Crystal & Symmetry & System & Functional & Volume [Å³ per atom] & measured \\
\hline
FePd2Pt & Pmmm & - & DFT (PBE) & 14.8 & - \\
Sn5C3Ge2 & R3m & at 2.5 GPa & MACE-MPA-0 (machine-learned potential) & 20.1 & - \\
CrMoO6 & P4/mmm, #123 & - & MACE-MPA-0 (machine-learned potential) & 13.7 & - \\
Be2TaVC2 & P-6m2, #187 & (10-10) biaxial strain, ε = +1.5% & DFT (PBEsol) & 8.7 & - \\
Ru2Ir2Co & R3m, #160 & +4.5% strain applied along the [0001] axis & PET-OMat-S (machine-learned potential) & 14.0 & - \\
Ti2ZrTa2Si5 & R3m, #160 & - & DFT (PBE) & 17.3 & - \\
TiPbCSn & P3m1, #156 & P = 2 GPa & DFT-LDA & 19.1 & - \\
BaCaOS & Cmcm & - & DFT (r2SCAN) & 23.6 & - \\
Sn3Ge5 & Pm, #6 & P = 2 GPa & vdW-DF-cx & 27.2 & - \\
PdSn4 & Ccce, #68 & (100) biaxial strain, ε = -2.25% & DFT (PBE) & 24.3 & unstrained PdSn4 (Ccce): volume 23.55 Å³/atom (diffraction) \\
MgTi4O8 & R-3m & - & DFT-LDA & 10.8 & - \\
Co3Ni & P6_3/mmc, #194 & - & DFT (PBEsol) & 10.3 & - \\